Computed values

Within PBEsol+SOC, rhombohedral MnTiF6 (R-3) is found to have a highest spin moment of any atom of 4.502 μ_B and a largest single-atom μ_orb (magnitude) of 0.001 μ_B.

Within PBEsol+DMFT, MgVF6 (Fm-3m) is found to have a largest screened d-shell local moment in the paramagnetic phase of 0.978 μ_B and an instantaneous d-shell moment (maximum over sites) of 1.373 μ_B.

triclinic ordered Al0.75Ga0.25PS3Se (P1) (+0.5% (001) biaxial strain) was studied in HSE06 hybrid DFT, where its calculated lowest direct bandgap equals 3.280 eV.

tetragonal CoPt3 (I4/mmm) was studied in RPA@PBEsol (remark: doubtful: it includes the strain energy of another functional's geometry), where its E_form equals -0.10 eV atom⁻¹.

Within DFT (PBEsol), cubic ordered Fe2CoSi0.25Ge0.75 (P-43m) is found to have a bulk modulus B_0 of 232 GPa.

Sn2Zn3Se2Te3 (Imm2) was studied in PET-OMAD-S (machine-learned potential), where its mean atomic volume equals 24.0 A^3/atom.

Within DFT (PBEsol), UGe3 (Pm-3m) is found to have an electronic density of states near the Fermi level (within about 0.2 eV) of 0.951 states/eV per atom, an avg. Fermi velocity v_F of 3.455 10⁵ m/s, a Hill shear modulus of 76.35 GPa, a Hill-averaged Young's modulus of 190.3 GPa, an elastic stiffness c11 of 199.4 GPa and an elastic stiffness c12 of 88.02 GPa.

Within DFT (PBEsol), monoclinic GeSi13 (Cm) (at 0.5 gigapascals) (remark: doubtful) is found to have an average electron effective mass of 0.26 mₑ.

Within PET-OMAD-S (machine-learned potential), K2HfTaO6 (P4/mmm) (P4/mmm order with 67% unlike pairs) is found to have a mean atomic volume of 13.4 A^3/atom.

Within DFT (PBEsol), PtZn (Pmmn) is found to have a mean atomic volume of 14.3 A^3/atom. When PtZn (P4/mmm) is measured, the volume is 14.40 Å³/atom (diffraction).

Within HSE06 hybrid DFT, tetragonal Li2InBS4 (I-4) is found to have a D_calc of 2.978 g/cm^3, an average nearest-neighbor distance of 2.128 angstrom, a cell parameter a of 5.509 angstrom, a c lattice constant of 9.840 angstrom and an avg. NN distance at the Li site (4 neighbors) of 2.445 angstrom.

Within PET-OMat-S (machine-learned potential), V2PtNi3 (P4/mmm) is found to have an elastic stiffness c44 of 108.5 GPa, a ν_H of 0.328, a longitudinal sound velocity v_l (polycrystalline) of 5.376 km/s, a S-wave velocity of the polycrystalline material of 2.722 km/s and a Debye temperature Θ_D from the average sound velocity of 392.4 K.

orthorhombic Ba2AgAuIn (Imm2) was studied in PET-MAD-S 1.6 (machine-learned potential), where its energy relative to the Pmmm ordering equals 0.826 meV atom⁻¹.

Within PBEsol+DMFT, monoclinic Y4FeRuCo2 (Pm) is found to have a largest screened d-shell local moment in the paramagnetic phase of 0.942 μ_B, an instantaneous d-shell moment (maximum over sites) of 1.992 μ_B and a mass enhancement factor of 1.691.

orthorhombic BaNb2O6 (Pmma) (+1.6% (010) biaxial strain) was studied in r2SCAN meta-GGA, where its first-shell Ba bond distance (max.) equals 2.949 angstrom and its perpendicular strain ε_⊥ along the (010) normal equals -0.349 %.

hexagonal Mn2Ge (P63/mmc) was studied in DFT (PBEsol), where its calculated bandgap equals 0.00 eV.

Within HSEsol, FeSn2TaO8 (Immm) (remark: not the ground state) is found to have a calculated bandgap of 3.30 eV.

Within PET-OMat-S (machine-learned potential), cubic ZrRuCoAl (F-43m) is found to have a lowest optical-branch frequency at the BZ center (negative for an imaginary mode) of 210.5 cm^-1.

monoclinic AlMo (C2/m) was studied in optPBE-vdW, where its electronic density of states near the Fermi level (within about 0.2 eV) equals 0.629 states/eV per atom.

Within PET-MAD-S 1.6 (machine-learned potential), tetragonal YPd2Sn2 (I4/mmm) is found to have an E_form of -0.69 eV atom⁻¹.

Within r2SCAN meta-GGA, cubic ZrAg3 (Pm-3m) is found to have a bulk modulus B_0 of 106 GPa.

monoclinic ordered AlGaS2.5Se0.5 (C2) (-0.75% (001) biaxial strain) was studied in DFT (PBEsol), where its m_h* (harmonic average over directions) equals 0.603 mₑ, its strain-induced change in total energy equals 1.375 meV atom⁻¹ and its direction-averaged in-plane stress σ_ip (positive for tension) equals -1.524 GPa.

Within HSE06 hybrid DFT, rhombohedral MnIr2Al4 (R-3m) is found to have a bulk modulus B_0 of 163 GPa.

Within HSE06 hybrid DFT, monoclinic TlTe2 (C2/m) is found to have a calculated bandgap of 0.00 eV.

Within SevenNet-l3i5 (machine-learned potential), hexagonal YC (P-6m2) is found to have an E_form of 0.26 eV atom⁻¹.

orthorhombic Cu3Mo13 (Amm2) was studied in MACE-MPA-0 (machine-learned potential), where its Hill shear modulus equals 68.99 GPa, its Hill-averaged Young's modulus equals 187.8 GPa, its ν_H equals 0.361, its longitudinal sound velocity v_l (polycrystalline) equals 5.684 km/s, its S-wave velocity of the polycrystalline material equals 2.649 km/s and its Debye temperature Θ_D from the average sound velocity equals 358.7 K.

triclinic ordered ZnS0.4Se0.4Te0.2 (P-1) was studied in OFR2 (remark: doubtful: it includes the strain energy of another functional's geometry), where its E_form equals -0.47 eV atom⁻¹.

Within PET-OMAD-S (machine-learned potential), tetragonal Bi5CN4 (I4/m) is found to have an elastic stiffness c11 of 37.28 GPa, an elastic stiffness c12 of 31.00 GPa, an elastic stiffness c13 of 68.35 GPa, an elastic stiffness c33 of 173.9 GPa and an elastic stiffness c44 of 45.72 GPa.

An isolated sheet of FeCl3 was studied in r2SCAN+rVV10 (remark: not the ground state), where its highest spin moment of any atom equals 3.994 μ_B.

Within HSE06 hybrid DFT, trigonal Mg5HgS4Se2 (P3m1) (-4.5% (11-20) biaxial strain) is found to have a cell parameter a of 4.041 angstrom, a c lattice constant of 18.97 angstrom, a D_calc of 3.598 g/cm^3, an average nearest-neighbor distance of 2.447 angstrom, a smallest first-neighbour distance of mercury of 2.524 angstrom and a first-shell Hg bond distance (max.) of 2.660 angstrom.

orthorhombic Y4CdAuZn2 (Pmm2) (+2.25% (100) biaxial strain) was studied in r2SCAN meta-GGA, where its cell parameter a equals 3.542 angstrom, its lattice parameter b equals 5.218 angstrom, its c lattice constant equals 10.41 angstrom, its D_calc equals 6.869 g/cm^3, its average nearest-neighbor distance equals 3.101 angstrom and its smallest first-neighbour distance of gold equals 3.107 angstrom.

Within r2SCAN meta-GGA, monoclinic ordered Ta0.25Nb0.75As0.5P0.5 (Cm) is found to have a cell parameter a of 12.07 angstrom, a lattice parameter b of 3.391 angstrom, a c lattice constant of 6.796 angstrom, a D_calc of 8.346 g/cm^3, an average nearest-neighbor distance of 2.554 angstrom and a β (conventional cell) of 106.2 °.